DFT results

With DFT (PBE), we obtain for ScMnNi₄In₂ [#166] a cell volume per atom of 14.7 Å³ per atom.
With optB88-vdW, we obtain for Ti₃HfCN₃ [#160] a density of states within about 0.2 eV of the Fermi energy of 0.361 states/eV per atom.
Calculations on MnNiGaO4 [Imma] with PBE+U yield a largest on-site spin moment of 4.280 Bohr magnetons.
Calculations on YTaO₄ [#125] with DFT (PBEsol) yield a theoretical density of 7.760 g/cc, an avg. NN distance r_NN of 1.966 angstrom, an a-axis length of 5.309 angstrom, a unit-cell parameter c of 5.070 angstrom and a mean distance between the yttrium site and the 6 closest atoms of 2.332 angstrom. In experiments on YTaO4 (phase not stated), the density is 7.5 g/cm³ (Nb-activated phosphor).
With rVV10, we obtain for MnIrAl₂ [#123] (on the lattice of MnNiAl2) a net magnetic moment μ of 0.36 μB per atom.
With PBEsol+D3, we obtain for Ga₂PAs [#31] (+2% biaxial strain in the (001) plane, other dimensions held) a harmonic mean of the directional hole effective masses of 0.121 m₀.
With PBE+D3(BJ), we obtain for TaWAs₂Cl₂ [#187] an a-axis length of 3.020 angstrom, a unit-cell parameter c of 13.96 angstrom, a theoretical density of 8.821 g/cc, an avg. NN distance r_NN of 2.624 angstrom, a min. W–1NN distance of 2.534 angstrom and a d_max from W to its first coordination shell of 2.534 angstrom.
Calculations on Ta₂Co [#140] (+2% biaxial strain in the (001) plane) with rSCAN yield a theoretical band-gap energy of 0.00 eV. In the lab, unstrained Ta2Co (C16, I4/mcm) shows a band gap of 0 eV (a metal, no gap).
Calculations on AuMn [#221] (on the lattice of AuZn) with DFT (PBEsol) yield an avg. NN distance r_NN of 2.705 angstrom and a mean distance between the manganese site and the 8 closest atoms of 2.705 angstrom.
With DFT (PBEsol), we obtain for CdMnTe₂ [#8] a cell volume per atom of 31.7 Å³ per atom.
Calculations on Ta₂Mo₂Co₁₁Ni [#38] with MACE-MPA-0 (machine-learned potential) yield a cell volume per atom of 11.9 Å³ per atom.
With DFT (PBE), we obtain for ScCrO₃ [#161] (spins ferromagnetic) a largest on-site spin moment of 2.786 Bohr magnetons. When ScCrO3 (Pnma) is measured, the ordered moment is 2.7 μB (for Cr, at 1.5 K, by neutron diffraction, on a powder).
Calculations on Pt₂Ni₂SiGe₃ [#6] with DFT (PBEsol) yield a density of states within about 0.2 eV of the Fermi energy of 0.345 states/eV per atom.
With PBE+D3(BJ), we obtain for Al₂SeS [#187] (+1.5% biaxial strain in the (0001) plane) (remark: without LO-TO splitting) a highest Γ-point phonon frequency of 475 cm⁻¹.
With r²SCAN+rVV10, we obtain for YInAlN₃ [#44] a theoretical minimum direct energy gap of 1.688 eV.
With rVV10, we obtain for GeBi4Te7 [P-3m1] (-2.25% uniaxial strain along [1-100], other dimensions held) a strain energy of 4.093 meV atom⁻¹ and a uniaxial stress σ (positive in tension) of -1.713 GPa.